formula, space group, system, functional, result, measured
cubic YGaO3, "Pm-3m, cubic", -, vdW-DF-C09, calculated Eg^dir 3.410 eV, -
monoclinic BaAs3, "P21/c, monoclinic", fixed BaP3 cell, r2SCAN, calculated Eg^dir 1.249 eV, -
HgGaCl4, P-1, -1.2% uniaxial strain along [100], rev-vdW-DF2, calculated Eg^dir 2.672 eV, -
trigonal Ge2As2Te5, "P-3m1, trigonal", -, B3LYP, calculated Eg^dir 1.115 eV, -
chalcopyrite CuGaS2, "I-42d, tetragonal", uniaxial [100] strain of -0.75%, evGW@r2SCAN, calculated Eg^dir 2.099 eV, "unstrained CuGaS2 (chalcopyrite, I-42d): band gap = 2.43 eV"
tetragonal NaLaTi2O6, "P4/mmm, tetragonal", fixed NaLaZr2O6 cell, HSE06, calculated Eg^dir 3.160 eV, -
trigonal W2Mo2SeTe7, "P3m1, trigonal", uniaxial [1-100] strain of +1%, HSE06, calculated Eg^dir 0.782 eV; hole effective mass (harmonic mean over directions) 1.260 mₑ, -
monoclinic C3H5AuClN, "P21/m, monoclinic", -, HSE06+D3, calculated Eg^dir 5.041 eV, -
orthorhombic AsNS2Cl6, "Immm, orthorhombic", fixed SbNS2Cl6 cell, rev-vdW-DF2, calculated Eg^dir 0.556 eV, -
tetragonal GeS2, "I-42d, tetragonal", "under biaxial strain of +2% in the (100) plane, other dimensions fixed", PBEsol, calculated Eg^dir 2.504 eV, -
trigonal Pb5TaSb3O15, "P3m1, trigonal", -, HSE06, calculated Eg^dir 2.897 eV, -
orthorhombic MgZnGa2Al2O8, "Imm2, orthorhombic", -, r2SCAN, calculated Eg^dir 4.288 eV, -